Calculated properties

1. Pb4GeSn3 [P2], -1% uniaxial strain along [001]: PBEsol volume 36 Å3/atom
2. La$_2$ScTaO$_7$ [Cmmm, no. 65]: SevenNet-0+D3(BJ) (machine-learned potential) volume 14 Å3/atom
3. ordered CdSe$_{0.5}$S$_{0.5}$ [R3m, no. 160]: Stillinger-Weber (force field) volume 26 Å3/atom
4. TaSi$_2$ [I4/mmm, no. 139]: r2SCAN+rVV10 volume 14 Å3/atom [experiment: TaSi2 (P6422): volume 14.47 Å³/atom (diffraction)]